With PBE, we obtain for Cd₂CaAs₂ (space group P-3m1) (+1.5% biaxial strain in the (0001) plane) a lattice constant a of 4.519 Å, a lattice constant c of 7.154 Å, a density of 5.445 g/cm³, a mean distance to the nearest neighbour of 2.835 Å, a shortest distance from Ca to its first shell of neighbours of 3.104 Å and a longest distance from Ca to its first shell of neighbours of 3.104 Å. When unstrained Cd2CaAs2 (CaAl2Si2 type, P-3m1) is measured, the density is 5.74 g/cm³ (X-ray density, X-ray diffraction). When unstrained Cd2CaAs2 (P-3m1) is measured, a = 4.391, c = 7.184 Å (diffraction).